PBEsol predicts that ZnMnS2 (Cm) (+0.75% (001) biaxial strain) has a maximum site-projected spin moment of 4.008 Bohr magnetons, an energy difference ΔE with respect to the unstrained lattice of 0.622 meV per atom and a mean biaxial stress (tension positive) of 0.762 GPa.
LDA gives grattarolaite (Fe3PO7) (+2.4% (0001) biaxial strain) (remark: not the ground state) a maximum site-projected spin moment of 4.158 Bohr magnetons. In experiments on unstrained Fe3PO7 (rhombohedral, non-centrosymmetric, R3m), the ordered moment is 4.3 μB (powder, for Fe).
PBE+U predicts that TlCoAsO4 (C2/c) has a maximum site-projected spin moment of 2.690 Bohr magnetons.
PBEsol gives AlFeF5 (Immm) ([010] axis strained uniaxially by +2.25%) a maximum site-projected spin moment of 3.560 Bohr magnetons, an energy difference ΔE with respect to the unstrained lattice of 2.008 meV per atom and a stress along the uniaxial loading direction (positive for tension) of 2.999 GPa.
r²SCAN predicts that V2FeCd2O8 (Cmce) has a maximum site-projected spin moment of 3.650 Bohr magnetons.
PBE gives PdNi2 (Immm) (spins alternating (010) planes) a maximum site-projected spin moment of 0.356 Bohr magnetons and a total energy relative to the FM-initialised calculation of 69.66 meV per Ni atom.
PBE+U predicts that Cr2BaO5 (C2/m) has a maximum site-projected spin moment of 2.920 Bohr magnetons.
PBE predicts that VHfSe4 (R-3m) has a maximum site-projected spin moment of 1.838 Bohr magnetons.
HSE06 gives FeKTe2 (C2/c) a maximum site-projected spin moment of 3.450 Bohr magnetons.
r²SCAN+rVV10 predicts that nickel bromide (R-3m) (+0.8% (0001) biaxial strain) has a maximum site-projected spin moment of 1.509 Bohr magnetons, an energy difference ΔE with respect to the unstrained lattice of 0.956 meV per atom and a mean biaxial stress (tension positive) of 0.873 GPa. Experiment gives unstrained NiBr2 (R-3m) an ordered moment of 2 μB (for Ni).
PBEsol gives nickel stannate (R3c) a maximum site-projected spin moment of 1.387 Bohr magnetons.
PBE gives Al6Fe6Hf (Immm) a maximum site-projected spin moment of 1.780 Bohr magnetons.